Calculated properties

cubic Co3TlN (Pm-3m), magnetic moments reversed on every other (111) plane by vdW-DF => net moment 0.00 μB/atom
rhombohedral Cs2ClI (R-3m) by DFT-LDA => lowest optical phonon at the zone centre (negative if imaginary) 52.90 cm⁻¹, mean electronic relative permittivity 2.902, long-wavelength refractive index (mean over directions) 1.703, birefringence (extraordinary less ordinary index) 0.000
monoclinic hafnium tetrachloride (P2/c) by optB88-vdW => theoretical band gap 3.97 eV
rhombohedral InSc2AlS6 (R3) by DFT-LDA => mean electron mass 0.64 m_e
hexagonal NbSeTe (P63mc) by r²SCAN+rVV10 => density of states within about 0.2 eV of the Fermi level 0.981 states/eV per atom
Li4SrSe2Br2 (P4/mmm), +1.5% uniaxial strain along [110] by GGA-PBEsol => theoretical band gap 2.57 eV
Au7Zn (P2/m), +0.75% uniaxial strain along [010] by GGA-PBEsol => density of states within about 0.2 eV of the Fermi level 0.292 states/eV per atom, energy relative to the unstrained cell 0.316 meV/atom, uniaxial stress, positive in tension 0.696 GPa
cubic Cs2RbAsBr6 (Fm-3m), +1.5% (001) biaxial strain, out-of-plane dimension fixed by r²SCAN => mean distance to the nearest neighbour 3.016 Å, shortest distance from Br to its first shell of neighbours 2.643 Å, longest distance from Br to its first shell of neighbours 2.663 Å
orthorhombic RuPtPdNi (Pmmm), +4.5% [001]/[010] shear strain by DFT-LDA (remark: doubtful) => mean Fermi velocity 3.046 10⁵ m/s
tetragonal LaYAl2O6 (I-42m), under 1.5 GPa pressure by SCAN => mean electron mass 0.61 m_e
TiMoN (P3m1) by GGA-PBEsol => energy of formation -1.01 eV/atom
wurtzite MgO (P63mc), at 1.5 GPa by PBEsol+D3 => volume 11.0 Å³/atom; vs observed: MgO (Fm-3m) at ambient pressure: volume 9.34 Å³/atom (diffraction)
Tl3AsSe3 (R3m), at 3 GPa by r²SCAN => volume 27.1 Å³/atom; vs observed: Tl3AsSe3 (R3m) at ambient pressure: volume 28.50 Å³/atom (diffraction)
tetragonal NbSiBi (P4/nmm) by PET-OMat-S (machine-learned potential) => lowest optical phonon at the zone centre (negative if imaginary) 86.18 cm⁻¹
orthorhombic Ag2ClBr (Amm2) by GGA-PBEsol => density 6.495 g/cm³, mean distance to the nearest neighbour 2.742 Å, lattice constant a 3.828 Å, lattice constant b 3.751 Å, lattice constant c 11.79 Å, mean distance from the Ag site to its first shell of neighbours 2.921 Å
tetragonal Sr2ZrSnO6 (P4/mbm) by HSE06@PBE => theoretical band gap 4.63 eV
hexagonal La2O3 (P-3m1), +2% uniaxial strain along [0001], other dimensions held by GGA-PBE (remark: doubtful) => hole mass (harmonic mean over directions) 2.034 m_e
luzonite AlGa3As4 (P-43m) by GGA-PBE => hole mass (harmonic mean over directions) 0.087 m_e
trigonal Al3As2Sb (P3m1) by GGA-PBEsol => bulk modulus 64 GPa
VNbS4, two-dimensional (2D) nanosheet, biaxial strain ε∥ = +1% by optB86b-vdW => net moment 0.20 μB/atom
Sr2PdO3 (Immm) by PET-OMat-S (machine-learned potential) => lowest optical phonon at the zone centre (negative if imaginary) -125.3 cm⁻¹
BN (P-6m2), -1.6% biaxial strain in the (0001) plane by GW (G₀W₀@PBE) => theoretical smallest direct gap 6.279 eV; vs observed: BN (hexagonal (layered), P63/mmc): smallest direct gap 6.42 eV (film, 300 K, photocurrent excitation spectroscopy)
trigonal HfZrTiN3 (P3m1), under biaxial strain of +0.5% in the (0001) plane by GGA-PBEsol => lattice constant a 3.152 Å, lattice constant c 7.607 Å, density 9.124 g/cm³, mean distance to the nearest neighbour 2.195 Å, shortest distance from Hf to its first shell of neighbours 2.216 Å, longest distance from Hf to its first shell of neighbours 2.225 Å
Mg3Al2O6 (R3m) by r²SCAN => mean electron mass 0.37 m_e